Computed values

Crystal	Space group	Functional	Remark	Formation energy [eV/atom]	experiment
lutetium manganite (LuMnO3)	P6_3cm	PBEsol	-	-2.7	-
cubic yttria	-	r²SCAN+rVV10	-	-3.9	formation enthalpy -1905.3 kJ/mol, or -3.9494 eV/atom (298 K)
Tl2BiP2S7	C2/c	vdW-DF2	-	-0.4	-
K2Te	Fm-3m	AM05	-	-1.0	-
rock-salt scandium mononitride	-	r²SCAN+D4	-	-2.3	formation enthalpy -284.5 kJ/mol, or -1.474 eV/atom (single crystal, 298 K)
CrB-type ZrPt	-	PBEsol	-	-1.1	formation enthalpy -190 kJ/mol
CsGdZnTe3	Cmcm	PBE	-	-1.1	-
α-manganese molybdate	-	RPBE	-	-1.8	formation enthalpy -2.06 eV/atom (298 K, thermochemical tables)
orthorhombic arsenic(V) oxide	-	BLYP	-	-1.0	formation enthalpy -221.1 kcal/mol (298 K)
Zn2MoO4(SeO3)	P2_1	revPBE+D3	D3 may have made this false	-1.4	-
KGaSnSe4	I222	PBE+D3	-	-0.7	-
demicheleite-(I) (bismuth sulfide iodide)	-	PBE	it relaxed far from the starting structure	-0.4	formation enthalpy -121.2 kJ/mol (powder, 298 K, EMF with an ionic-liquid electrolyte)